Calculated properties

crystal  space group  case  theory  remark  result  lab value
sodium tin oxide (Na2Sn3O7)  Pnma, No. 62  -  HSE06 hybrid DFT  -  calculated band gap 3.7 eV  -
K3SbSe3  P213, No. 198  -  r²SCAN's bands fitted to HSE06's (with spin-orbit coupling)  -  band gap of the bands used, in HSE06 with spin-orbit coupling 3.00 eV  -
barium copper oxide (BaCu3O4)  Pm-3n, No. 223  -  r²SCAN+U  -  shear modulus 61 GPa; Young's modulus 159 GPa  -
MgTi3Co4  R-3m  (0001) surface  r2SCAN meta-GGA  -  work function 3.8 eV  -
ordered GaSe0.75S0.25  P63mc, No. 186  -  HSE06, with r²SCAN's spin-orbit correction  -  calculated band gap in the photodiode 1.96 eV  -
Cu2GeTe2S  Imm2, No. 44  -  Boltzmann equation in r²SCAN+rVV10  without scattering by electrons; metallic, and in good metals electrons carry most of the heat; the lattice part leaves out scattering by electrons, so may be too high  ratio of the best direction's lattice thermal conductivity to the worst's at 300 K by the Boltzmann equation in r2SCAN 1.24; lattice thermal conductivity in its worst direction at 300 K by the Boltzmann equation in r2SCAN 3.42 W/(m K); mean lattice thermal conductivity at 300 K by the Boltzmann equation in r2SCAN 3.83 W/(m K); mean lattice thermal conductivity in r2SCAN with dispersion forces at 300 K in grains of 20 nm 1.31 W/(m K)  -
Mg2SnGeN4(110) surface  Pc, No. 7  -  r2SCAN meta-GGA  may be polar  surface energy 1.9 J/m2  -
potassium manganese bromide (K2MnBr5)  I4mm, No. 107  -  a switching path (energies and Berry phases in r²SCAN+rVV10)  -  ideal switching field 44.5 MV/cm  -
Y2AlGe3  Pnma  (100) surface  GGA-PBEsol  -  work function 4.1 eV  -
MgCN2 (magnesium cyanamide)  R-3m, No. 166  -  the Bethe-Salpeter equation for an X-ray absorption spectrum (on r²SCAN's bands)  -  cross-section at the first peak of the N K edge by the Bethe-Salpeter equation 4.52 Mb  -
AlSe  R3m  -  a calculation of effective masses (r²SCAN on HSE06+D3's structure, without spin-orbit coupling)  -  density-of-states mass of the electrons 1.19 mₑ; density-of-states mass of the holes 1.15 mₑ; mean hole mass 0.50 mₑ; electrons' least distance to the next band, among the states near their edge 1.43 eV; electron mass in the lightest direction 0.42 mₑ; electron mass in the heaviest direction 0.52 mₑ  -
perovskite scandium chromite  -  -  r2SCAN meta-GGA  -  shear modulus 107 GPa; Young's modulus 276 GPa  -
scandium zirconium nitride (Sc4ZrN4)  I4/m, No. 87  wavelength: 555, thickness: 200  GGA-PBEsol  -  yellowness b* 2; chroma C* 20; share of sunlight that a flat surface absorbs 54 %; transmittance of daylight through a film 200 nm thick 0.00 %; width of the hyperbolic range of photon energy 0.00 eV; contrast of the reflectance between polarisations at 555 nm 10 points  -
intermetallic PdIn2(111) surface  Fm-3m, No. 225  -  r2SCAN meta-GGA  -  surface energy 0.8 J/m2  -
YHfN  P-6m2  -  r2SCAN meta-GGA  -  volume 18 Å³/atom  -
yttrium copper oxide (Y2CuO4)  Cmce, No. 64  -  r²SCAN+U  -  energy of formation -3.0 eV/atom  -
NdGa3(BO3)4 (neodymium gallium borate)  R32, No. 155  -  HSE06 hybrid DFT  4f moments left out  net moment 0.0 μB/atom  -
copper magnesium tin telluride (Cu2MgSnTe4)  I-42m, No. 121  temperature: 900, bands: hse06, carriers: electrons, doping: 19  strained cells' levels (r²SCAN, without spin-orbit coupling)  -  electrons' deformation potential 3.4 eV  -
MnCo2In4  P4/mmm  -  r2SCAN meta-GGA  -  shear modulus 52 GPa; Young's modulus 129 GPa  -
Ta2VO6  P42/mnm  -  r²SCAN+U  -  bulk modulus 206 GPa  -
In2Si2O7 (indium disilicate)  P21/c, No. 14  -  r2SCAN meta-GGA  -  lattice thermal conductivity in its best direction at 300 K by the Boltzmann equation in r2SCAN 8.11 W/(m K)  -
calcium zinc nitride (CaZn2N2)  P-3m1, No. 164  -  HSE06 hybrid DFT  -  calculated band gap 1.9 eV  band gap = 1.8 eV (trigonal P-3m1, powder, 300 K, diffuse reflectance)
Sc4GeSe3  C2/m, No. 12  -  r2SCAN meta-GGA  -  width of the hyperbolic range of photon energy 0.00 eV; chroma C* 6; lightness L* 66; redness a* -5; yellowness b* 3; least plasma energy over polarisations 3.89 eV  -
ordered Ge0.5Si0.5O2  P3121, No. 152  -  r2SCAN meta-GGA  -  calculated least direct gap 5.36 eV  -
Ca6SiO8  Fm-3m, No. 225  -  r2SCAN meta-GGA  -  lattice thermal conductivity along a at 300 K by the Boltzmann equation in r2SCAN 7.65 W/(m K); lattice thermal conductivity along b at 300 K by the Boltzmann equation in r2SCAN 7.65 W/(m K); lattice thermal conductivity along c at 300 K by the Boltzmann equation in r2SCAN 7.65 W/(m K); free path beyond which half of the heat is carried at 300 K by the Boltzmann equation in r2SCAN 47.0 nm; mean lattice thermal conductivity with one isotope of each element at 300 K by the Boltzmann equation in r2SCAN 7.76 W/(m K); share of the heat-carrying phonons' scattering that is by four-phonon collisions at 300 K by the Boltzmann equation in r2SCAN 3.8 %  -
shandite-type Rh3Pb2S2  -  -  r2SCAN meta-GGA  -  volume 19 Å³/atom  -
sodium manganese arsenide (NaMnAs)  P4/nmm, No. 129  -  r2SCAN meta-GGA  -  net moment 0.0 μB/atom  -
Y5Cu2Bi  I4/mcm  -  the Boltzmann equation for a metal (on r²SCAN's electron-phonon coupling, with PBEsol's spin-orbit correction)  -  mean free path of electrons at 300 K in r2SCAN, with any correction for spin-orbit coupling 1.8 nm; phonon-limited resistivity at 300 K in r2SCAN, with any correction for spin-orbit coupling 157.95 μΩ cm; resistivity at 300 K of a square wire 8 nm wide in r2SCAN, with any correction for spin-orbit coupling 149.7 μΩ cm; Drude lifetime of the electrons at 300 K 7.22 fs; ratio of the highest to the lowest resistivity by direction in r2SCAN, with any correction for spin-orbit coupling 1.38; phonon-limited resistivity at 300 K along the best direction in r2SCAN, with any correction for spin-orbit coupling 128.72 μΩ cm  -
LiCrTiO4  Imma  -  r²SCAN+U  -  density 3.94 g/cm³; energy above competing phases -5 meV/atom  -
ordered PbSe0.5S0.5  R-3m, No. 166  temperature: 900, bands: hse06, doping: 19  Boltzmann transport in two models of scattering (r²SCAN's bands fitted to HSE06's, with spin-orbit coupling)  -  two-signed Seebeck coefficient at 900 K -3 μV/K  -
WSi  P4/nmm  -  r2SCAN meta-GGA  -  spin polarisation of the current, negative for the minority spin 0.00 %; lowest plasma frequency of any direction 3.39 eV; highest plasma frequency of any direction 3.44 eV; resistivity times mean free path 25.9 10⁻¹⁶ Ω m²; resistivity times mean free path, along the best axis 25.3 10⁻¹⁶ Ω m²; resistivity times mean free path, along the worst axis 26.2 10⁻¹⁶ Ω m²  -
scandium zirconium oxide (Sc3ZrO)  P4/mmm, No. 123  (111) surface plane  r2SCAN meta-GGA  -  work function 3.8 eV  -